Al2SeS, sheet | DFT-r2SCAN | formation enthalpy: -0.9 eV/atom
ordered TiS0.25Se1.5Te0.25 (P3m1) | PBE+D3(BJ) | formation enthalpy: -1.1 eV/atom
Al1 As3 In2 Sb1 Tl1 (Cm) | MACE-MPA-0 (machine-learned potential) | formation enthalpy: -0.2 eV/atom
Br1 Mn2 P1 (R-3m) | DFT-PBE | formation enthalpy: -0.3 eV/atom
RuTiSi4 (R-3m) | DFT-PBE (remark: doubtful: it includes the strain energy of another functional's geometry) | formation enthalpy: -0.3 eV/atom
intermetallic Ni5Cd4Ga (P4/m) | DFT-PBE | formation enthalpy: -0.1 eV/atom
intermetallic V2IrIn3 (P63/mmc) | DFT-PBE | formation enthalpy: 0.3 eV/atom
lead cadmium selenide PbCd3Se4 (Cm) | DFT (LDA) | formation enthalpy: -0.4 eV/atom
strontium nickel fluoride Sr2Ni3F10 (C2/m) | PBE+U | formation enthalpy: -3.1 eV/atom
ordered GaSe0.5S0.5 (P-6m2) | PBE+D4 | formation enthalpy: -0.6 eV/atom
intermetallic Ti2Ru4PtAl3 (R3m) | DFT-PBEsol (remark: doubtful: it includes the strain energy of another functional's geometry) | formation enthalpy: -0.8 eV/atom
orthorhombic NiGe (Pnma) | AM05 (remark: doubtful: it includes the strain energy of another functional's geometry) | formation enthalpy: -0.3 eV/atom
C1 Pb3 Si2 (I-4m2) | DFT (LDA) | formation enthalpy: 0.9 eV/atom
intermetallic AlAg3 (Pm-3m) | DFT-PBEsol (remark: doubtful: it includes the strain energy of another functional's geometry) | formation enthalpy: -0.1 eV/atom
As2 Co2 O8 Sr1 (P-1) | PBE+U | formation enthalpy: -2.0 eV/atom
indium silver oxide In3Ag5O4 (Cm) | DFT-PBEsol | formation enthalpy: -0.2 eV/atom
C4 Si3 Ta1 (P3m1) | revTPSS (remark: doubtful: it includes the strain energy of another functional's geometry) | formation enthalpy: -0.2 eV/atom
ruthenium nickel silicide RuNi2Si (Fm-3m) | DFT-PBE | formation enthalpy: 0.0 eV/atom
cubic perovskite AlBiO3 (Pm-3m) | DFT-r2SCAN | formation enthalpy: -2.2 eV/atom
lead titanium niobium oxide Pb2TiNbO6 (P4/mmm) | PW91 (remark: doubtful: it includes the strain energy of another functional's geometry) | formation enthalpy: -2.2 eV/atom
Pb2SbTaO6 (Pmm2) | rev-vdW-DF2 | formation enthalpy: -1.8 eV/atom
gold cadmium tin sulfide Au2CdSnS4 (I-42m) | DFT-PBEsol | formation enthalpy: -0.2 eV/atom
SnSi4C (P3m1) | MACE-MPA-0 (machine-learned potential) (remark: doubtful: it relaxed to a cell whose proportions differ from the given one's by over 8%) | formation enthalpy: 0.4 eV/atom
In6As5Sb (Cm) | rSCAN (remark: doubtful: it includes the strain energy of another functional's geometry) | formation enthalpy: -0.3 eV/atom
zavaritskite (bismuth oxyfluoride) (P4/nmm) | SevenNet-l3i5+D3(BJ) (machine-learned potential) | formation enthalpy: -1.9 eV/atom
C40 tantalum disilicide (P6222) | MACE-MPA-0 (machine-learned potential) | formation enthalpy: -0.5 eV/atom; vs experiment: formation enthalpy = -116 kJ/mol (298.15 K)
magnesium zinc oxide Mg4Zn3O7 (R3m) | DFT-PBE | formation enthalpy: -2.1 eV/atom
IrO2 (P42/mnm) | DFT-r2SCAN | formation enthalpy: -0.9 eV/atom; vs experiment: formation enthalpy = -242 kJ/mol (tetragonal)
γ-silicon nitride | revPBE+D3(BJ) (remark: doubtful: it includes the strain energy of another functional's geometry) | formation enthalpy: -1.1 eV/atom; vs experiment: formation enthalpy = -776 kJ/mol (powder, oxide melt drop solution calorimetry)
silver silicide AgSi4 (Fmmm) | DFT-PBEsol | formation enthalpy: 0.3 eV/atom
osbornite (titanium nitride) | DFT-r2SCAN | formation enthalpy: -2.0 eV/atom; vs experiment: formation enthalpy = -336.2 kJ/mol (B1, 298 K)
C1 Hf4 P5 Zr2 (Cm) | AM05 (remark: doubtful: it includes the strain energy of another functional's geometry) | formation enthalpy: -1.2 eV/atom